3R-copper indium oxide, applied [0001]–[1-100] shear of +3.6%; LDA+U; calculated bandgap energy: 0.70 eV
MgGa2Se4 (magnesium gallium selenide) (space group P-42m); r²SCAN50; calculated bandgap energy: 4.80 eV; vs observed: MgGa2Se4 (defect chalcopyrite-like, tetragonal, I-4): band gap = 2.96 eV (powder, 300 K, UV-Vis-NIR diffuse reflectance)